Calculated properties

NbAsP (space group C2/m), +2.4% shear strain between [001] and [010]; PBEsol; calculated band gap: 0.00 eV
Y2AgAuTe (space group P-6m2), pressurized to 6 GPa; TM; V/N: 24.1 A^3/atom
YNbO4 (space group F-43m); AM05 (remark: doubtful); directionally averaged hole effective mass (harmonic mean): 2.216 m0
MgNi2Al (space group P4/mmm), uniaxial strain ε = +2.25% along [110]; PBEsol (remark: without LO-TO splitting); highest-frequency Γ mode without LO–TO splitting: 331 cm^-1
Pb2P2Te5 (space group P-3m1); r2SCAN+rVV10+SOC; V/N: 29.1 A^3/atom
CsFeF6 (space group R-3m); HSE06 (remark: doubtful: two programs disagree under PBEsol); E_form: -2.19 eV/atom
SrLi4P2 (space group R-3m); r2SCAN; density: 2.363 g/cm³; average nearest-neighbor distance ⟨dNN⟩: 2.605 Å; cell length a: 4.283 Å; average first-shell bond length around the Li site: 2.664 Å
cubic TiC; r2SCAN (remark: without LO-TO splitting); highest-frequency Γ mode without LO–TO splitting: 509 cm^-1
Sc2S2Se (space group Immm), +1% uniaxial strain along [001]; PBEsol; strain energy per atom: 0.367 meV atom⁻¹; uniaxial stress σ (positive in tension): 0.643 GPa
Mg2SeS (space group P4/mmm), SL with (m, n) = (1, 1); PBEsol; calculated band gap: 2.12 eV
Heusler ScPd2Sn, uniaxial strain ε = +2% along [001]; r2SCAN; phonon resistivity ρph perpendicular to c at T = 300 K: 49.64 μΩ-cm; phonon contribution to the c-axis resistivity at 300 K: 46.38 μΩ-cm; EPC constant λ: 0.777; electron mean free path at 300 K: 3.596 nm; vs expt.: unstrained ScPd2Sn (Fm-3m): electron–phonon coupling constant = 0.52 (polycrystal, by McMillan's formula, inverted McMillan formula from Tc and the Debye temperature); unstrained ScPd2Sn (Fm-3m): resistivity = 86.38 μΩ cm (polycrystal, 300 K, ac van der Pauw four-probe)
K2CaBr4 (space group C2/m); PBEsol; average electron effective mass: 0.35 m0
BaAlInSe2Te2 (space group Ama2); PBEsol; E_form: -0.96 eV/atom
Mo2ZnC (space group P-6m2); HSE06; V/N: 12.9 A^3/atom
wurtzite MgTe (space group P63mc); TPSS; calculated band gap: 2.80 eV; vs expt.: band gap = 3.49 eV (β, wurtzite, direct)
ZrO2 (space group P42/nmc), at 15 GPa; r2SCAN; V/N: 10.6 A^3/atom; vs expt.: ZrO2 (P42/nmc) at ambient pressure: volume = 11.16 Å³/atom (diffraction)
CaBePH (space group P3m1); RPA@r2SCAN; E_form: -0.87 eV/atom
CSi5 (space group P3m1); PBEsol; average DOS within approximately ±0.2 eV of the Fermi level: 0.137 states/eV per atom; Hill-averaged shear modulus GH: 57.21 GPa; Young's modulus E in the Hill approximation: 144.6 GPa; elastic stiffness coefficient c11: 158.4 GPa; elastic stiffness coefficient c12: 51.48 GPa; elastic stiffness coefficient c13: 65.88 GPa
WNb3SSe7 (space group P3m1); LDA; calculated band gap: 0.00 eV
LuNi2P2 (space group P-3m1); HSE06; average DOS within approximately ±0.2 eV of the Fermi level: 0.540 states/eV per atom
MgZn4STe4 (space group I-4); LDA+U; directionally averaged hole effective mass (harmonic mean): 0.293 m0
Ca2Fe2OS2F2 (space group I4/mmm); PET-OMat-S (machine-learned potential); elastic stiffness coefficient c44: 26.51 GPa; polycrystalline Poisson's ratio ν (Hill average): 0.292; speed of sound (longitudinal, polycrystalline): 5.713 km s⁻¹; vt (polycrystal): 3.097 km s⁻¹; Debye temperature derived from elastic moduli: 410.9 K
Lu2AuO2 (space group I4/mmm); r2SCAN; average DOS within approximately ±0.2 eV of the Fermi level: 0.158 states/eV per atom; Drude ħω_p (rms average over x, y and z): 4.519 eV; ωp (basal plane): 5.522 eV; c-axis unscreened plasma energy: 0.524 eV; ρ0λ averaged over transport directions: 22.05 10⁻¹⁶ Ω m²; in-plane ρλ product: 14.76 10⁻¹⁶ Ω m²
Pb3S2Se (space group I4/mmm), pressurized to 2 GPa; PBEsol (remark: without LO-TO splitting); highest-frequency Γ mode without LO–TO splitting: 194 cm^-1
Ga4BSb5 (space group R3m), with the lattice vectors of Al4BSb5; PBEsol; lowest optical phonon frequency at Γ (imaginary shown as negative): 34.33 cm^-1
Rb2AgAlCl6 (space group Fm-3m); r2SCAN; calculated band gap: 2.88 eV
WV (space group Pm-3m); PET-OMat-S (machine-learned potential); V/N: 14.7 A^3/atom
Sn3S5Se (space group P31m); HSE06+D3(BJ); average electron effective mass: 0.36 m0
AuGaSSe (space group P63mc); rVV10; V/N: 23.7 A^3/atom
PdNiGa (space group P4/nmm); PBEsol; elastic stiffness coefficient c33: 256.3 GPa; elastic stiffness coefficient c44: 35.51 GPa; Drude ħω_p (rms average over x, y and z): 5.230 eV; ωp (basal plane): 5.377 eV; c-axis unscreened plasma energy: 4.925 eV; ρ0λ averaged over transport directions: 9.584 10⁻¹⁶ Ω m²
FeIr3 (space group P4/mmm), (110)-plane biaxial strain: +3.6%, cell clamped out of plane; r2SCAN; calculated band gap: 0.00 eV
CdHgSeTe (space group R3m); PET-OMAD-S (machine-learned potential) (remark: without LO-TO splitting); highest-frequency Γ mode without LO–TO splitting: 155 cm^-1